Simulation summary

formula, space group, system, functional, remark, result, measured
InS, #225, -, DFT-PBE, -, volume 23.1 Å³/atom, InS (Pnnm): volume = 23.29 Å³/atom (diffraction)
B2NP, #8, "ε_[001] = +1.2%, uniaxial", r2SCAN+rVV10, -, volume 9.7 Å³/atom, -
RuCoNiSi6, Imm2, -, revPBE, doubtful: it includes the strain energy of another functional's geometry, energy of formation -0.32 eV/atom, -
rock-salt CaS, Fm-3m, -, optB88-vdW, -, volume 22.9 Å³/atom, volume = 23.03 Å³/atom (diffraction)
HgTe, P3221, -2% biaxial strain in the (0001) plane, DFT-PBE, -, strain normal to the (0001) plane 0.994 %, -
K5AuPSb, #186, at the lattice parameters of K5AuPAs, HSE06@PBE, -, computed smallest direct gap 1.696 eV, -
ThSi, #194, "ε_[0001] = -3%, uniaxial", DFT (LDA), -, volume 31.5 Å³/atom, unstrained ThSi (Pnma): volume = 24.08 Å³/atom (diffraction)
SrMgF4, #123, -, RPBE, -, computed band gap 5.83 eV, -
NbMo3S8, #187, -, r2SCAN+rVV10, -, density of states within about 0.4 eV of the Fermi level 0.182 states/eV per atom, -
PbZnSSe, P4/mmm, -, DFT-r2SCAN, -, energy of formation -0.47 eV/atom, -
Ge2ZrSiO6, #123, -, DFT-PBEsol, -, mean electron mass 0.22 m_e, -
Bi8Se3S, P3m1, -, GFN1-xTB (tight binding), doubtful: it relaxed to a cell whose proportions differ from the given one's by over 8%, lowest optical phonon at the zone centre (negative if imaginary) 29.55 cm⁻¹, -
Cs2GeCl6, #225, under biaxial strain of -1.5% in the (001) plane, DFT-PBE, -, lowest optical phonon at the zone centre (negative if imaginary) 47.57 cm⁻¹, -
Ge3S5Se, #156, -, PET-OMat-S+D3(BJ) (machine-learned potential), without LO-TO splitting, top optical phonon 406 cm-1, -
WSeS, #187, -, DFT (LDA), -, computed band gap 0.48 eV, "WSeS (P3m1): optical gap = 1.89 eV (film, 1 layer, 4 K, reflectance contrast and photoluminescence)"
cubic BaTiO3, Pm-3m, -, rev-vdW-DF2, -, computed band gap 1.90 eV, "band gap = 3.41 eV (thermal gap from high-temperature equilibrium conductivity (above 600 C), conductivity minimum vs PO2)"
Ga3AlSb3As, #38, under biaxial strain of +2.4% in the (001) plane, DFT (LDA), -, volume 27.4 Å³/atom, -
Ba2OS, #166, -, r2SCAN+rVV10, -, computed band gap 2.35 eV, -
Fe4Co3Ni, #65, "uniaxially strained by +1.5% along [010], zero transverse strain", DFT-PBE, doubtful, energy relative to the unstrained cell 1.574 meV/atom, -
Fe2Ga, #65, at 6 GPa, DFT-PBEsol, -, lattice constant a 3.998 Å; lattice constant b 6.933 Å; lattice constant c 2.477 Å; density 8.774 g/cm³; mean distance to the nearest neighbour 2.365 Å; shortest distance from Ga to its first shell of neighbours 2.477 Å, -
HfTa2WC4, #160, -, LAK, -, density of states within about 0.4 eV of the Fermi level 0.279 states/eV per atom, -
WReS2Se2, #187, under biaxial strain of -1.6% in the (11-20) plane, PBE+D3(BJ), -, volume 17.6 Å³/atom, -
Zr2SnPtS8, #12, -, DFT-PBE, -, lattice constant a 12.28 Å; lattice constant b 7.373 Å; lattice constant c 7.343 Å; density 4.479 g/cm³; mean distance to the nearest neighbour 2.483 Å; β of the conventional cell 122.9 °, -
ScAlN2, P3m1, at 5 GPa, HSEsol, -, computed smallest direct gap 4.623 eV, -